Calculated properties

r2SCAN, for the best-conducting or the mean polarisation predicts that hexagonal YPt2In (P6_3/mmc) (remark: above a zero of ε1 at 2.87 eV that is too damped to count) has an energy of the lowest plasmon for the best-conducting or the mean polarisation of 12.33 eV. evGW0 predicts that orthorhombic Li5YS4 (Immm) has a calculated band gap of 4.5 eV. DFT-r2SCAN gives Ho(SH)S (P21/m) a density of 5.09 g/cm³ and an energy above competing phases of 11 meV/atom. derived from AMSET without the carriers' screening of phonons (r2SCAN's bands fitted to HSE06's, with spin-orbit coupling), and from the phonons' Boltzmann equation (r2SCAN+rVV10) predicts that tetragonal MgCdZn2Te4 (I-4) (temperature: 300) has a peak figure of merit with holes at 900 K for the lattice scaled from 300 K of 0.583. r2SCAN+rVV10 predicts that orthorhombic PdIn6Sn2 (Amm2) has a volume of 24 Å³/atom. r2SCAN+rVV10 gives monoclinic SrBi2 (C2/m) a formation energy of -0.6 eV/atom. Boltzmann equation in PBEsol predicts that half-Heusler TiPtGe (F-43m) (temperature: 300) has a mean lattice thermal conductivity at 300 K by the Boltzmann equation in PBEsol of 27.53 W/(m K), a lattice thermal conductivity in its worst direction at 300 K by the Boltzmann equation in PBEsol of 27.53 W/(m K), a ratio of the best direction's lattice thermal conductivity to the worst's at 300 K by the Boltzmann equation in PBEsol of 1.00, a mean width of the phonons, as a share of their frequency, at 300 K by the Boltzmann equation in PBEsol of 0.42 % and a share of the lattice thermal conductivity that is tunnelling between modes at 300 K by the Boltzmann equation in PBEsol of 0.90 %. Boltzmann equation in r2SCAN+U predicts that cryolite-type Na3CuF6 has a mean width of the phonons, as a share of their frequency, at 300 K by the Boltzmann equation in r2SCAN+U of 9.92 %. DFT-r2SCAN gives Hf2FeAl3 (R-3m) a density of 8.30 g/cm³, an energy above competing phases of 7 meV/atom, a cohesive energy of 5.15 eV/atom and a states at Fermi level of 0.65 per eV per atom. Boltzmann equation in r2SCAN+rVV10, with As's mass set to 10 gives orthorhombic La3AsS6 (Cmc2_1) (temperature: 300, mass of: As, mass: 10.0) a share of the lattice thermal conductivity that is tunnelling between modes at 300 K by the Boltzmann equation in r2SCAN, with one element's mass changed of 13.42 %, a share of the heat-carrying phonons' scattering that is by four-phonon collisions at 300 K by the Boltzmann equation in r2SCAN, with one element's mass changed of 10.3 %, a free path beyond which half of the heat is carried at 300 K by the Boltzmann equation in r2SCAN, with one element's mass changed of 28.2 nm, a lattice thermal conductivity along a at 300 K by the Boltzmann equation in r2SCAN, with one element's mass changed of 1.40 W/(m K), a lattice thermal conductivity along b at 300 K by the Boltzmann equation in r2SCAN, with one element's mass changed of 1.33 W/(m K) and a lattice thermal conductivity along c at 300 K by the Boltzmann equation in r2SCAN, with one element's mass changed of 1.54 W/(m K). DFT-HSE06 predicts that monoclinic Ac5Rh2O12 (C2/m) has a calculated band gap of 0.6 eV. DFT-HSE06 predicts that monoclinic Zn3Se2S (Cc) has a calculated least direct gap of 2.68 eV and a calculated band gap with spin-orbit coupling of 2.58 eV. DFT-r2SCAN predicts that yttrium ruthenate pyrochlore has a volume of 12 Å³/atom. DFT-r2SCAN predicts that cubic calcium copper titanate (Im-3) has a volume of 10 Å³/atom. Measurements on it find a volume of 10.01 Å³/atom (diffraction). DFT-r2SCAN predicts that hexagonal Sc2Fe3Al (P6_3/mmc) has a volume of 15 Å³/atom. phonons at Γ and the response to a field (r2SCAN+rVV10) predicts that Sr3(BO3)As (P63/mmc) (temperature: 900, bands: hse06, carriers: holes, doping: 19) has a static permittivity, as AMSET was given it of 11.1 and a polar phonon's effective energy of 35 meV.